Simulation summary

With DFT-PBE, we obtain for chromium tantalate (space group Cmmm) a mean atomic volume of 11 Å^3/atom.
Calculations on CuPt-type InGaAs₂ with DFT-PBE yield a mean atomic volume of 27 Å^3/atom.
With PET-MAD-S 1.6 (machine-learned potential), we obtain for InAlPAs (space group R3m) a mean atomic volume of 24 Å^3/atom.
When Si3N4 (P63/m) is measured, the volume is 10.42 Å³/atom (diffraction). With DFT-PBEsol, we obtain for β-silicon nitride a mean atomic volume of 10 Å^3/atom.
In experiments on PtGa2 (Fm-3m), the volume is 17.21 Å³/atom (diffraction). With PET-OMAD-S (machine-learned potential), we obtain for fluorite-type PtGa₂ (space group Fm3̄m) a mean atomic volume of 17 Å^3/atom.
With PET-MAD-S 1.6 (machine-learned potential), we obtain for Re2C (space group P63/mmc) a mean atomic volume of 12 Å^3/atom.
With DFT-PBEsol, we obtain for spinel Y₂MgSe₄ a mean atomic volume of 27 Å^3/atom.
Calculations on SnSiGe₂S₈ (space group C2) with PET-OMat-S (machine-learned potential) yield a mean atomic volume of 26 Å^3/atom.
With DFT-PBE, we obtain for Hf₅CN₄ (space group I4/m) a mean atomic volume of 12 Å^3/atom.
With PET-OMat-S (machine-learned potential), we obtain for barium nickel arsenide (BaNi₂As₂) (space group C2/m) a mean atomic volume of 20 Å^3/atom.
Calculations on Ga4C3 (space group R-3m) with PET-OMAD-S (machine-learned potential) yield a mean atomic volume of 12 Å^3/atom.
With DFT-PBEsol, we obtain for intermetallic AgAu₂ (space group Immm) a mean atomic volume of 17 Å^3/atom.